DFT results

In experiments on GaSe (R3m), the band gap is 2.0 eV. Within rVV10, gamma-GaSe in R3m is found to have a calculated smallest valence-to-conduction band gap at the same k-point of 0.306 eV.
Within HSE06@PBE, CaSrSTe in R3m (+2% strain along the [0001] axis, no transverse cell relaxation) is found to have a calculated smallest valence-to-conduction band gap at the same k-point of 3.083 eV.